r²SCAN run on Cu3Co2Zr3 (P-62m, No. 189), -2.25% uniaxial strain parallel to [0001] finished: N(E) within ~0.2 eV of EF = 0.783 states/eV per atom, strain-induced change in total energy = 2.228 meV per atom, longitudinal stress in uniaxial tension (+) or compression (−) = -2.467 GPa
PBEsol run on Mo10CuAgAl4 (I-42m) finished: calculated electronic band gap = 0.00 eV
HSE12 run on Au3Rb2CsSb2 (R-3m, No. 166), fixed CsK2Au3Sb2 cell finished: absorption edge at α = 10 μm⁻¹ = 2.287 eV, reflectivity at 589 nm = 33.62 %, 589 nm refractive index = 3.744, extinction coefficient κ (λ = 589 nm) = 0.234, 193 nm refractive index = 1.274, extinction coefficient κ (λ = 193 nm) = 1.310
HISS run on AlB2-type MnB2 (P6/mmm), +3.38% shear strain between [1-100] and [0001] finished: net magnetic moment μ = 0.00 μB per atom; vs measured: unstrained MnB2 (AlB2 type, P6/mmm): saturation moment per atom 0.0633 μB
HSE06+D3 run on pentacene (C22H14) (P-1, No. 2), at a pressure of 2 GPa finished: calculated electronic band gap = 0.95 eV; vs measured: C22H14 (P-1) at ambient pressure: optical gap 1.84 eV (single crystal, 20 K, transmission EELS)
PBEsol run on Mn2GeSe4 (I-42m, No. 121), -0.8% uniaxial strain parallel to [001] finished: net magnetic moment μ = 0.00 μB per atom
PBEsol run on BiGaAu6 (Pmm2, No. 25) finished: V/N = 18.9 A^3/atom
PET-OMat-S (machine-learned potential) run on BeSiP2 (Amm2, No. 38) finished: enthalpy of formation = -0.32 eV/atom
TM run on SrMgZnSi2 (P42/mmc) finished: V/N = 20.1 A^3/atom
PBEsol run on AuBGeS4 (I-4) finished: enthalpy of formation = -0.26 eV/atom
HSE06 run on Ni3Ru4Rh (P2/m, No. 10) finished: V/N = 12.4 A^3/atom
r²SCAN run on B2 uranium antimonide finished: N(E) within ~0.2 eV of EF = 0.493 states/eV per atom, average band velocity magnitude at EF = 2.068 10⁵ m/s, spin polarisation near the Fermi level = 67.67 %, G_VRH = 30.55 GPa, Hill Young's modulus EH = 81.67 GPa, largest atomic spin magnetic moment = 2.800 μB; vs measured: USb (Fm-3m): ordered moment 2.8 μB (for U)
r²SCAN run on In2CO (R-3m, No. 166), biaxially strained by +1.6% in the (0001) plane finished: lattice strain Δd/d0 of the (0001) planes = -1.001 %
rVV10 run on C8O4Te2 (Pca2_1, No. 29) finished: V/N = 15.9 A^3/atom
mBEEF run on MoV5Si2 (P-4m2, No. 115) finished: enthalpy of formation = -0.45 eV/atom
PBEsol run on NaClF (I4/mmm, No. 139) finished: mass density = 2.523 g cm⁻³, average nearest-neighbor distance = 2.211 angstrom, unit-cell parameter a = 3.361 angstrom, length of lattice vector c = 18.05 angstrom, mean Na-site bond distance (CN = 5) = 2.364 angstrom